DFT results

In₂P₂Sr in P6₃/mmc | HSE06 | calculated direct gap Eg^dir 0.94 eV | calculated band gap with SOC 0.94 eV
NaCl-type OSr | r2SCAN+rVV10 | calculated direct gap Eg^dir 3.82 eV; vs experiment: smallest direct gap = 5.79 eV (NaCl structure, 2 K, at X)
6H-perovskite Ba₃O₉Sb₂Zn | HSE06 | calculated direct gap Eg^dir 4.09 eV
Ba₃O₁₃V₄ in C2/c | r2SCAN | calculated direct gap Eg^dir 3.43 eV
CuPt-ordered GaInP₂ | HSE06 | calculated direct gap Eg^dir 1.49 eV | calculated band gap with SOC 1.45 eV; vs experiment: band gap = 1.8 eV (CuPt-ordered, 298 K, spontaneously ordered sample, approximate value), band gap = 1.85 eV (CuPt-ordered, 298 K, ordered alloy, smallest gap observed)
rucklidgeite (Bi₂PbTe₄) in R3̄m | HSE06 | calculated direct gap Eg^dir 0.93 eV | calculated band gap with SOC 0.10 eV; vs experiment: band gap = 0.23 eV (an indirect gap, at 17 K, by angle-resolved photoemission, on a single crystal)
LiU3O8 in P-6 | HSE06 | calculated direct gap Eg^dir 3.53 eV | ρ 8.27 g/cm³ | energy relative to competing phases 14 meV per atom
Fe5(PO4)4 in P-1 | HSE06 | calculated direct gap Eg^dir 1.44 eV | ρ 3.51 g/cm³ | energy relative to competing phases 7 meV per atom
O₆PbTi₂ in Pbcn | HSE06 | calculated direct gap Eg^dir 3.38 eV | calculated band gap with SOC 3.32 eV
rock-salt SrS in Fm-3m | HSE06 | calculated direct gap Eg^dir 3.96 eV; vs experiment: smallest direct gap = 4.83 eV (NaCl type, single crystal, 2 K, direct gap at X point)
CuF₄Na₂ in P2₁/c | HSE06 | calculated direct gap Eg^dir 4.99 eV | ρ 3.55 g/cm³ | energy relative to competing phases -18 meV per atom
Sr3ZnON2 in P4/mmm | HSE06 | calculated direct gap Eg^dir 1.93 eV | calculated band gap with SOC 1.81 eV | ρ 4.80 g/cm³ | energy relative to competing phases 11 meV per atom
Ag₂CdSnTe₄ in I4̄ | HSE06 | calculated direct gap Eg^dir 0.81 eV | calculated band gap with SOC 0.57 eV | ρ 5.81 g/cm³ | energy relative to competing phases -11 meV per atom
Ba₃C₃IrN₃ in P6₃/m | HSE06 | calculated direct gap Eg^dir 1.72 eV | calculated band gap with SOC 1.15 eV
Ge₂InLiO₆ in C2/c | HSE06 | calculated direct gap Eg^dir 4.64 eV | calculated band gap with SOC 4.43 eV
H₂O₂Sr in Pnma | HSE06+D3 | calculated direct gap Eg^dir 6.25 eV | calculated band gap with SOC 6.07 eV | ρ 3.59 g/cm³ | energy relative to competing phases -53 meV per atom
MgIn2GeN4 in I-42m | HSE06 | calculated direct gap Eg^dir 1.98 eV
As₂O₈Pb₃ in P2₁/c | HSE06 | calculated direct gap Eg^dir 4.74 eV
clinoenstatite-type GeMgO₃ | HSE06 | calculated direct gap Eg^dir 4.73 eV | calculated band gap with SOC 4.59 eV; vs experiment: GeMgO3 (Pbca): optical gap = 5.68 eV (polycrystal, 295 K, diffuse reflectance)
S₂Sb₂Te in R3m | HSE06 | calculated direct gap Eg^dir 0.93 eV
CdGa₂Hg₄Te₈ in I4̄m2 | HSE06 | calculated direct gap Eg^dir 0.99 eV | calculated band gap with SOC 0.69 eV
Ag₂In₂S₃Se in C2 | HSE06 | calculated direct gap Eg^dir 1.34 eV | calculated band gap with SOC 1.33 eV
Ga4SiO8 in C2/m | HSE06 | calculated direct gap Eg^dir 4.62 eV | calculated band gap with SOC 4.60 eV | ρ 5.31 g/cm³ | energy relative to competing phases 67 meV per atom
O₈Ru₃Sr₂ in C2/m | HSE06 | calculated direct gap Eg^dir 1.94 eV